Simulation summary

## iron iridium silicide (Fe5IrSi2) [P-4m2]
r²SCAN results
remark: doubtful
volume: 11.7 Å³ per atom

## CoNi5Si6 [Pmm2]
mBEEF results
volume: 11.1 Å³ per atom

## L12 Co3Pt, -2.4% (110) biaxial strain
PET-OMat-S (machine-learned potential) results
volume: 11.2 Å³ per atom

## PtNi7 [P-6m2], -2.4% biaxial strain in the (0001) plane
r²SCAN results
volume: 10.9 Å³ per atom

## CuGa2Te4 [Ama2]
MACE-MPA-0 (machine-learned potential) results
volume: 30.4 Å³ per atom

## 2H-Te2W, uniaxial [11-20] strain of +1.5%
vdW-DF-C09 results
volume: 25.0 Å³ per atom

## C2N2S2Se [Pnma], +3.6% (001) biaxial strain
MACE-MPA-0+D3(BJ) (machine-learned potential) results
volume: 20.6 Å³ per atom
experiment: unstrained C2N2S2Se (Pnma): volume = 20.39 Å³/atom (diffraction)

## AuCu4NiSn2 [Amm2]
GGA-PBEsol results
volume: 14.5 Å³ per atom

## C2HgN2Se2 [P21/c], uniaxial [010] strain of -2%
HSE06+D3 results
volume: 22.4 Å³ per atom

## BiC2Cl4N3 [Cmcm]
r2SCAN+D3(BJ) results
volume: 20.3 Å³ per atom

## Ag2AuCu5 intermetallic [Amm2]
r2SCAN+D3(BJ) results
volume: 13.6 Å³ per atom

## La2Ir3CuGa4 intermetallic [P-4m2]
r²SCAN results
volume: 18.8 Å³ per atom

## scandium silicide (Sc8Si) [I4/mmm]
HSE12 results
remark: doubtful: it relaxed to a cell whose proportions differ from the given one's by over 8%
volume: 23.4 Å³ per atom

## CdS2Te2Zn3 [R3m]
r²SCAN results
volume: 25.3 Å³ per atom

## H2O3Zn2 [P-3m1]
r2SCAN+rVV10 results
volume: 8.5 Å³ per atom

## Hf5TaAg2 intermetallic [P-4m2], uniaxial [001] strain of +1.2%
GGA-PBEsol results
volume: 19.5 Å³ per atom